Q: What does PBE+D3(BJ) give for W4S7Te (P3m1) (+3% uniaxial strain along [11-20])?
A: The a is 3.203 Å, the unit cell dimension c is 24.57 Å, the ρ is 8.129 g/cm^3, the mean NN distance is 2.429 Å, the minimum first-shell coordination distance d_min of W is 2.394 Å and the longest W bond length in the first coordination shell is 2.714 Å.

Task: estimate the MACE-MPA-0 (machine-learned potential) result for MnCoFe6 (Pmm2).
Answer: bulk modulus K 81 GPa

Q: What does GW (G0W0 from PBE) give for HZO (P-4m2, No. 115)?
A: The calculated E_gap is 5.86 eV.

Q: What does revPBE give for Ge2N2O (Cmc2_1, No. 36) (+1% (100) biaxial strain)?
A: The calculated E_gap is 2.60 eV.

Q: What does PBE give for Li2SrHfGe2 (P-62m, No. 189) (-3.6% [11-20] uniaxial strain)?
A: The E(ε) − E(0) is 7.434 meV per atom and the uniaxial stress (tension positive) is -3.173 GPa.

Task: estimate the PBE result for Au3Cu3Sn2 (Pm, No. 6).
Answer: a 5.825 Å, unit cell dimension b 4.506 Å, unit cell dimension c 5.825 Å, ρ 12.11 g/cm^3, mean NN distance 2.724 Å and conventional unit-cell parameter β 114.0 deg

Q: What does SevenNet-l3i5+D3(BJ) (machine-learned potential) give for MoSSe (P-6m2, No. 187) (-0.5% [0001] uniaxial strain) (remark: without LO-TO splitting)?
A: The maximum zone-center phonon frequency (no LO-TO splitting) is 460 1/cm.
Measurements on MoSSe (Janus 2H-type monolayer, P3m1) find a highest zone-centre phonon of 441 cm⁻¹ (monolayer, 298 K, Raman).

Task: estimate the r2SCAN result for low-cristobalite aluminum phosphate (C222_1, No. 20).
Answer: ρ 2.292 g/cm^3, mean NN distance 1.559 Å, a 7.102 Å, unit cell dimension b 7.112 Å, unit cell dimension c 6.998 Å and shortest distance between aluminum and a neighbouring atom 1.736 Å
As measured, it has a density of 2.28 g/cm³ (orthorhombic (pseudotetragonal), calculated from X-ray cell) and a = 7.103, b = 7.096, c = 7.011 Å (orthorhombic alpha-cristobalite type, C2221 setting, powder XRD, on the paper's own axes).